| formula | space group | measured | theory | average volume per atom [Å³/atom] |
|---|---|---|---|---|
| Cu7Sn2S8 | Pm | - | r²SCAN | 18.9 |
| ZrBr | R-3m | volume 24.86 Å³/atom (diffraction) | r2SCAN+rVV10 | 25.1 |